DFT results

[GGA-PBEsol] (110) PtNiCuAl3 surface (space group P4mm), 8.4 Å film: density of states within about 0.2 eV of the Fermi level = 0.343 states/eV per atom
[GGA-PBEsol] NbWS2Te2, two-dimensional structure: work function = 5.56 eV
[LDA] Hf3Zr2 (space group C2/m) (remark: doubtful: it includes the strain energy of another functional's geometry): formation energy = 0.05 eV per atom
[GGA-PBEsol] TaWMoP3 (space group Amm2), V_{P}⁰ (next to 2 Mo and 4 Ta), 30-atom cell: mean outward shift of the defect site's first shell of neighbours = -0.003 Å, largest shift of a host atom = 0.072 Å
[GGA-PBEsol] AlAs (space group Pa-3), (001) surface, 3.5 Å film: surface energy = 0.50 J/m²
[PET-OMat-S (machine-learned potential)] NaAgSc2Te4 (space group P4/mmm), I_{Te} (next to 2 Ag and 4 Sc), 1 in 16: substitution energy = 0.28 eV
[r²SCAN] (010) SnIn surface (space group C2/m), 10.1 Å film: work function = 4.05 eV
[PET-OMAD-S (machine-learned potential)] Hg2SSe (space group P3m1): volume = 27.0 Å³ per atom
[HSE06@PBE] BiSbSe2Te (space group P2/m), two-dimensional structure, 1 layer: computed smallest direct gap = 1.682 eV; vs expt.: bulk BiSbSe2Te (alloy, R-3m): band gap = 0.26 eV (5 K, onset of infrared transmittance)
[GGA-PBEsol] LiCu2VS4 (space group P-42m) (remark: doubtful): electron effective mass = 2.83 electron masses
[SevenNet-0+D3(BJ) (machine-learned potential)] Ge3Si3N8 (space group Pm), V_{Ge}⁰ (site 2 of 3), 28-atom cell, from the pure elements: formation energy = 8.82 eV
[WC] rock-salt InN (remark: doubtful): density of states within about 0.4 eV of the Fermi level = 0.048 states/eV per atom
[GGA-PBE] (010) Zr4CN3 surface (space group C2/m), 8.1 Å film: density of states within about 0.2 eV of the Fermi level = 0.373 states/eV per atom
[LDA] β-Si3N4, B_{Si}, 16.7% B (remark: doubtful: the moment doesn't fit the electron count, so bands are partly filled on this k-mesh): net spin moment of the cell = 0.591 μB, largest spin moment on one atom = 0.300 μB
[GGA-PBE] (11-20) Bh-ordered CoPt surface, 9.4 Å film: work function = 4.51 eV
[PBEsol+D3(BJ)] AlGaP2 (space group P-4m2): highest zone-centre vibration of the computed cell = 448.1 cm⁻¹, energy of mixing from AlP and GaP in the F-43m structure = 2.691 meV/atom
[r²SCAN] (110) Ti surface (space group Fm-3m), 14.3 Å film: density of states within about 0.2 eV of the Fermi level = 1.362 states/eV per atom
[TPSS] SnSi3C4 (space group P-43m), B_{C}, 1 in 16 (remark: doubtful: it includes the strain energy of another functional's geometry): substitution energy = 1.57 eV
[GGA-PBEsol] (100) Ti5C2N3 surface (space group C2/m), 6.7 Å film: surface energy = 2.16 J/m²
[GGA-PBEsol] In4GaP5 (space group R3m) (remark: without LO-TO splitting): highest zone-center phonon = 357 cm⁻¹
[GGA-PBE] HfTiB4 (space group Immm): energy of mixing from TiB2 and HfB2 in the P6/mmm structure = 27.05 meV/atom, Poisson's ratio (Hill average) = 0.129, longitudinal speed of sound in a polycrystal = 8.501 km/s, transverse speed of sound in a polycrystal = 5.546 km/s, elastic Debye temperature = 860.3 K
[GGA-PBE] Y2ScAl2In3N8 (space group Cmm2): volume = 12.3 Å³ per atom
[GGA-PBE] BiSi2TaO8 (space group I-4m2): lowest optical phonon at the zone centre (negative if imaginary) = 105.4 cm⁻¹
[GGA-PBEsol] Sn6MgZnO8, two-dimensional structure: electron effective mass = 0.53 electron masses